cubic YIrTe (F-43m, cubic) was studied in r2SCAN+rVV10, where its enthalpy of formation equals -1.0 eV/atom. Within r2SCAN meta-GGA, orthorhombic AlPO4 (Fmmm, orthorhombic) is found to have a crystal density of 1.84 g cm⁻³, a formation energy with respect to competing phases of 323 meV atom⁻¹ and an atomization energy per atom of 5.59 eV/atom. Experiment gives AlPO4 (berlinite, P3121) a density of 2.64 g/cm³ (natural crystal). Within r2SCAN meta-GGA, Y5Si2 (C2/m) is found to have an atomic volume of 31 Å³ per atom. Within HSE06 hybrid DFT, gamma-Be2(BO3)F is found to have a calculated minimum direct band gap of 8.27 eV. Within r2SCAN+rVV10, Rh2WO7 (P21) is found to have an atomic volume of 11 Å³ per atom. Within r2SCAN+rVV10, FeRuP3 (C2/m) is found to have an enthalpy of formation of -0.5 eV/atom. Within r2SCAN+U, Li3MnO4 (Pmn21) is found to have a crystal density of 2.81 g cm⁻³ and a formation energy with respect to competing phases of 60 meV atom⁻¹. CsBeVS3 (P21/m) was studied in HSE06 hybrid DFT (remark: the magnetic order is undecided), where its largest atom-resolved magnetic moment equals 1.75 Bohr magnetons, its magnetisation μ0M equals 0.17 T and its FM stabilisation energy against the most favourable competing order equals 0.0 meV per magnetic atom. Within r2SCAN meta-GGA, orthorhombic Mn2FeB4 (Pmmm, orthorhombic) is found to have an enthalpy of formation of -0.3 eV/atom. Within HSE06+D3, monoclinic Tl6Se2S (C2/m, monoclinic) is found to have a net magnetization of 0.0 μB per atom. Cs2NiAs2 (Cmcm) was studied in r2SCAN meta-GGA (remark: the magnetic order is undecided), where its largest atom-resolved magnetic moment equals 0.10 Bohr magnetons, its magnetisation μ0M equals 0.00 T, its unsigned degree of spin polarisation at EF equals 0.00 % and its FM stabilisation energy against the most favourable competing order equals -4 meV per magnetic atom. Within r2SCAN meta-GGA, triclinic In2WO3 (P-1, triclinic) is found to have a net magnetization of 0.0 μB per atom. Nb2Mn4Si5 (Ibam) was studied in DFT (PBEsol), where its enthalpy of formation equals -0.6 eV/atom. orthorhombic Li2CuVO4 (Pna2_1, orthorhombic) was studied in r2SCAN+U, where its net magnetization equals 0.0 μB per atom. tetragonal IrCu2Ag (P4/nmm, tetragonal) was studied in r2SCAN meta-GGA, where its atomic volume equals 14 Å³ per atom. Within r2SCAN meta-GGA, AgGaS2 (P3m1) is found to have a crystal density of 5.31 g cm⁻³, a formation energy with respect to competing phases of 146 meV atom⁻¹ and an atomization energy per atom of 3.39 eV/atom. In experiments on AgGaS2 (I-42d), the density is 4.702 g/cm³ (298 K). Within r2SCAN meta-GGA, trigonal AuSn5Ge (P3m1, trigonal) is found to have a crystal density of 6.65 g cm⁻³, a formation energy with respect to competing phases of 73 meV atom⁻¹, an atomization energy per atom of 3.34 eV/atom and a DOS at EF of 0.20 per eV per atom. TlFeTe2 (Fdd2) was studied in r2SCAN+rVV10, where its largest atom-resolved magnetic moment equals 3.37 Bohr magnetons, its magnetisation μ0M equals 0.00 T and its FM stabilisation energy against the most favourable competing order equals -354 meV per magnetic atom. rhombohedral FeS (R-3m, rhombohedral) was studied in r2SCAN+rVV10, where its atomic volume equals 15 Å³ per atom. Measurements on FeS (P-62c) find a volume of 15.09 Å³/atom (diffraction). Within r2SCAN+U, tetragonal Mn4SiO10 (P4_2/mnm, tetragonal) is found to have an enthalpy of formation of -2.1 eV/atom. orthorhombic Ta3Si (Cmcm, orthorhombic) was studied in r2SCAN meta-GGA, where its calculated band gap Eg equals 0.0 eV. As measured, Ta3Si (A15, Pm-3n) has a band gap of 0 eV (a metal, no gap). rhombohedral GeSbBr8 (R-3m, rhombohedral) was studied in r2SCAN+rVV10, where its crystal density equals 3.88 g cm⁻³, its formation energy with respect to competing phases equals 46 meV atom⁻¹ and its atomization energy per atom equals 2.43 eV/atom. Within r2SCAN+U+rVV10, BiTiSiO5 (P21/c) is found to have a net magnetization of 0.0 μB per atom. monoclinic LiV7As8 (C2/m, monoclinic) was studied in r2SCAN meta-GGA, where its shear modulus μ equals 65 GPa and its modulus of elasticity in tension equals 160 GPa. Within r2SCAN meta-GGA, tetragonal CoNi8 (I4/mmm, tetragonal) is found to have a bulk modulus K of 223 GPa. tetragonal SrNiHf2O6 (I4/mmm, tetragonal) was studied in r2SCAN+U, where its atomic volume equals 14 Å³ per atom. Within r2SCAN+U+rVV10, rhombohedral NiCoO3 (R3c, rhombohedral) is found to have an enthalpy of formation of -1.1 eV/atom. triclinic CuMoO3 (P-1, triclinic) was studied in r2SCAN meta-GGA, where its atomic volume equals 13 Å³ per atom. monoclinic Mo3N4 (C2/m, monoclinic) was studied in r2SCAN meta-GGA, where its enthalpy of formation equals -0.6 eV/atom. Within r2SCAN meta-GGA, monoclinic Ga2ZrO5 (C2/c, monoclinic) is found to have a calculated minimum direct band gap of 4.11 eV. MgBe8C3N2 (I-4m2) was studied in r2SCAN+rVV10, where its shear modulus μ equals 170 GPa and its modulus of elasticity in tension equals 393 GPa. Within r2SCAN+D4, hexagonal MoS2 (P6_3/mmc, hexagonal) is found to have an atomic volume of 20 Å³ per atom. Measurements on it find a volume of 17.73 Å³/atom (diffraction).